According to r2SCAN, rutile-type manganese difluoride has a calculated bandgap energy of 3.00 eV. Measurements on it find a band gap of 9.0 eV (rutile). According to HSE06, rhombohedral Sr2Mg2CrH8 [R-3m] has a calculated bandgap energy of 0.90 eV. At the G0W0 with spin-orbit coupling level, Li2TaNbO6 [R3] shows a calculated bandgap energy of 5.50 eV. At the r2SCAN level, monoclinic Cu2SiTe3 [Cc] shows a calculated bandgap energy of 0.41 eV. According to GW (G0W0 from r²SCAN), triclinic sodium orthostannate [P-1] has a calculated bandgap energy of 4.91 eV. According to HSE06, trigonal Cs2PtC18H18Cl6 [P-3m1] has a calculated bandgap energy of 1.43 eV. According to HSE06, rhombohedral germanium arsenide [R3m] has a calculated bandgap energy of 0.22 eV. In the lab, GeAs (monoclinic layered, C2/m) shows a band gap of 0.8 eV (single crystal, 77 K, scanning tunnelling spectroscopy). According to HSE06, tetragonal LiTiPtIn [P4/nmm] has a calculated bandgap energy of 0.00 eV. According to DD-RSH-CAM, beta-boric oxide has a calculated bandgap energy of 12.96 eV. Experimentally, B2O3 (amorphous) has an optical gap of 7.2 eV (UV absorption edge). At the r2SCAN level, Li2O2 [Pnnm] shows a calculated bandgap energy of 3.67 eV. Experiment gives Li2O2 (P63/mmc) an optical gap of 3.0 eV (powder, 295 K, UV/Vis diffuse reflectance). According to r²SCAN+rVV10, monoclinic rhenium trioxide fluoride [P2/c] has a calculated bandgap energy of 3.44 eV. According to HSE06, monoclinic Cs6Sr2Si2S8IBr [P2_1] has a calculated bandgap energy of 4.08 eV. At the HSE06 level, tetragonal SrLa2Al2O7 [I4mm] shows a calculated bandgap energy of 4.38 eV. According to r2SCAN, tetragonal Ti4N3 [I4/mmm] has a calculated bandgap energy of 0.00 eV. According to HSE06, orthorhombic distrontium cerate [Pbam] has a calculated bandgap energy of 4.18 eV. According to HSE06, CsAsOF2 [P212121] has a calculated bandgap energy of 5.39 eV. According to HSE06, Ga7GeAs3S4 [Pm] has a calculated bandgap energy of 1.41 eV. At the r²SCAN+rVV10 level, B2BiAs [P-4m2] shows a calculated bandgap energy of 0.43 eV. At the r2SCAN level, rhombohedral monocalcium aluminate [R3m] shows a calculated bandgap energy of 3.34 eV. At the HSE06 level, tetragonal BaSnGeAs2 [P4_2mc] shows a calculated bandgap energy of 0.88 eV. According to r²SCAN+rVV10, trigonal Li4La5Se7 [P-3m1] has a calculated bandgap energy of 0.00 eV. According to HSE06, hexagonal NaVW2S6 [P6_3/mcm] has a calculated bandgap energy of 1.68 eV. According to r2SCAN, triclinic Zn8Si18O41(BO3)2 [P1] has a calculated bandgap energy of 3.95 eV. At the r2SCAN level, BaLaY3Si3O13 [P63] shows a calculated bandgap energy of 4.88 eV.